PbB4O7 (Pmn21)
functional: revTPSS
length of lattice vector a: 10.865 Å
length of lattice vector b: 4.468 Å
unit-cell parameter c: 4.255 Å
experimental value: a = 10.86, b = 4.463, c = 4.251 Å (293 K, diffraction, on the paper's own axes)

rock-salt potassium bromide
functional: r2SCAN+D3
remark: of the electrons alone, at long wavelengths
refr. index: 1.57
birefringence magnitude: 0.000
experimental value: refractive index = 1.56 (at 632 nm)

lacunar spinel GaV4S8 (F-43m)
functional: rev-vdW-DF2
volume: 17.0 Å^3/atom
experimental value: volume = 17.34 Å³/atom (diffraction)

Co2MnGe (Fm-3m)
functional: r2SCAN0
formation enthalpy: -0.19 eV atom⁻¹
experimental value: formation enthalpy = -127 kJ/mol (give or take 0.031, at 298 K, by direct synthesis calorimetry)

Fe3Al2Si4 (Cmcm)
functional: revTPSS
magnetization M: 0.00 Bohr magnetons per atom

D88 Zr5Si3
functional: B3LYP
TD: 466 K
experimental value: Debye temperature = 434 K (calorimetric, low-temperature specific heat)

ferroelectric LiNbO3 (R3c)
functional: HSE06+D3
calculated band gap: 5.17 eV
experimental value: band gap = 4.0 eV (approximate value)

rock-salt BaO (Fm-3m)
functional: r2SCAN+D3
calculated Eg^dir: 2.34 eV
experimental value: smallest direct gap = 3.98 eV (NaCl type, single crystal, 2 K, direct gap at X point)

strontium boride (Pm-3m)
functional: HSE06+D3
volume: 10.2 Å^3/atom

CoSb2O6 (P42/mnm)
functional: r2SCAN+D4
length of lattice vector a: 4.649 Å
unit-cell parameter c: 9.314 Å
experimental value: a = 4.654, c = 9.28 Å (trirutile)

Ba2V4Te3O18 (C2/c), at the r2SCAN geometry
functional: r2SCANh
calculated Eg^dir: 4.01 eV

Hg3AsS4Cl (P63mc)
functional: BLYP
remark: it relaxed far from the starting structure
volume: 52.8 Å^3/atom

gadolinium orthoferrite (GdFeO3)
functional: r2SCAN+rVV10
G_iso: 86.3 GPa
aggregate Young's modulus: 226 GPa
polycrystalline Poisson's ratio ν: 0.308
c11: 294 GPa
c12: 149 GPa
c13: 151 GPa

trirutile zinc tantalate
functional: r2SCAN0
length of lattice vector a: 4.712 Å
unit-cell parameter c: 9.161 Å

cubic potassium metaniobate
functional: HSE06 hybrid DFT
G_iso: 130 GPa
aggregate Young's modulus: 320 GPa
polycrystalline Poisson's ratio ν: 0.236
c11: 436 GPa
c12: 85.4 GPa
c13: 85.4 GPa
experimental value: C11 = 255 GPa (cubic perovskite), C12 = 80 GPa (cubic, high-temperature cubic phase)

Ni3Si (Pm-3m)
functional: optB86b-vdW
magnetization M: 0.00 Bohr magnetons per atom

A15 Nb3Pb (Pm-3n)
functional: HSE06 hybrid DFT
volume: 18.9 Å^3/atom
experimental value: volume = 18.30 Å³/atom (diffraction)

In4Te3 (Pnnm), on the r2SCAN+rVV10 structure
functional: r2SCANh
calculated Eg^dir: 0.65 eV
experimental value: band gap = 0.48 eV

K2CuGa3Se6 (C2/c)
functional: optB88-vdW
volume: 26.7 Å^3/atom
experimental value: volume = 26.18 Å³/atom (293 K, diffraction)

monoclinic caesium dihydrogen phosphate (P21/m)
functional: rVV10
formation enthalpy: -1.89 eV atom⁻¹
experimental value: formation enthalpy = -374 kcal/mol (298 K)

Pd2HfGa (Fm-3m)
functional: HSE06 hybrid DFT
magnetization M: 0.06 Bohr magnetons per atom

wurtzite AlN (P63mc), on the r2SCAN structure
functional: AFQMC
remark: in a supercell of 12 atoms, carried to the infinite crystal by the RPA
volume: 10.5 Å^3/atom
experimental value: volume = 10.43 Å³/atom (diffraction)

2H-SnS2 (P-3m1)
functional: PET-MAD (a learned potential that was trained on r2SCAN), at its own relaxed structure and not DFT's
formation enthalpy: -0.48 eV atom⁻¹
experimental value: formation enthalpy = -153.6 kJ/mol, or -0.5307 eV/atom (298 K)

tetraindium triselenide (Pnnm)
functional: PBE0
volume: 28.8 Å^3/atom